Simulation summary

crystal; space group; case; theory; remark; computed VBM–CBM gap [eV]; experiment
(110) monoclinic LiAsSe2 surface; C2/m, no. 12; 21.6 Å film; HSE06@PBE; doubtful: the cells may differ in a second way, such as a distortion that only some of them made, so their differences needn't come from the stated change; 0.62; bulk LiAsSe2 (Cc): band gap = 1.11 eV (powder)
monoclinic ordered Hf0.5Zr0.5S2; C2/m, no. 12; -; PBE0@PBE; -; 2.30; -
tetragonal Ba4ScSbTa2O12; P4/mmm, no. 123; -; HSEsol; -; 0.00; -
(100) tetragonal tin dioxide surface; P42/nmc, no. 137; 7.2 Å film; r²SCAN; -; 0.76; SnO2 (P42/mnm): band gap = 3.5 eV (n-type electrode)
triclinic In10Sb3PAs6; P1, no. 1; -; PBEsol; -; 0.00; -
triclinic W2MoN3; P1, no. 1; -; PBEsol; -; 0.00; -
(110) zinc-blende indium phosphide surface; F-43m, no. 216; 10.5 Å film; PBEsol; -; 1.01; bulk InP (F-43m): band gap = 1.35 eV (300 K)
(001) orthorhombic ordered Si0.5Sn0.5 surface; Pmma, no. 51; 12.1 Å film, hydrogen-capped; PBE; -; 0.35; -